First-principles data

r²SCAN run on Al2LaSi2 (space group P-3m1, no. 164), +3% biaxial strain in the (0001) plane finished: lowest zone-center optical phonon frequency (negative if imaginary) = 127.5 1/cm
PBEsol run on CuSiPS (space group R3m, no. 160) finished: V/N = 17.4 Å³ per atom
HSE06 run on chalcopyrite SnMgP2, +3.6% uniaxial strain along [110], other dimensions held finished: calculated bandgap energy = 1.87 eV
r²SCAN run on In2AgNi3Au2 (space group C222, no. 21) finished: near-Fermi-level density of states (DOS, window half-width ≈ 0.2 eV) = 0.541 states/eV per atom
PBEsol run on Au3V2Nb (space group P4/mmm, no. 123), on the lattice of NbV2Rh3 finished: c-axis resistivity–mean free path product = 15.36 10⁻¹⁶ Ω m²
PBEsol run on LiKTe (space group P4/nmm, no. 129) finished: V/N = 28.9 Å³ per atom [measured: volume 30.12 Å³/atom (diffraction)]
MACE-MPA-0 (machine-learned potential) run on A15 GaV3 finished: V/N = 13.7 Å³ per atom
PET-OMAD-S (machine-learned potential) run on Ru3Ta2Lu (space group P4/mmm, no. 123) finished: V/N = 16.4 Å³ per atom